DFT results

Nb<sub>3</sub>Sn<sub>2</sub>C<sub>2</sub> (space group R-3m, rhombohedral), (0001) slab
functional: the study of adsorption in HSE06 (starting from r2SCAN's structures)
adsorption energy of CO by HSE06: -0.02 eV

Ga(OH)<sub>2</sub>Cl (space group P2<sub>1</sub>/c, monoclinic)
functional: HSE
calculated least direct gap: 5.62 eV
calculated band gap with spin-orbit coupling: 5.62 eV

Zn<sub>8</sub>Sc<sub>6</sub>Ti<sub>6</sub>N<sub>9</sub> (space group P-3, trigonal)
functional: r²SCAN
energy of formation: -1.33 eV/atom

Sr<sub>3</sub>Ru<sub>4</sub>Sn<sub>13</sub> (space group Pm-3n, cubic)
functional: r²SCAN
energy of formation: -0.32 eV/atom

yttrium disilicate (space group C2, monoclinic)
functional: GGA-PBEsol
shear modulus: 49 GPa
Young's modulus: 126 GPa
measured: Y2Si2O7 (C2/m): shear modulus = 65 GPa, Young's modulus = 170 GPa

ZrNi<sub>4</sub>Sb<sub>2</sub> (space group P4<sub>2</sub>/mnm, tetragonal)
functional: LDA
shear modulus: 50 GPa
Young's modulus: 138 GPa

YIrO<sub>4</sub> (space group P2<sub>1</sub>/c, monoclinic)
functional: r²SCAN
largest atomic moment: 0.71 μB
magnetisation: 0.00 T
lead of parallel spins over the best other order: -41 meV per magnetic atom

Si<sub>27</sub>As<sub>4</sub> (space group I-43m, cubic), (310) slab
functional: r²SCAN
remark: may be polar
surface energy: 1.50 J/m2